Calculated properties

wurtzite CdTe in P63mc
functional: GGA-PBE
lattice constant a: 4.675 Å
lattice constant c: 7.666 Å
measured: a = 4.57, c = 7.47 Å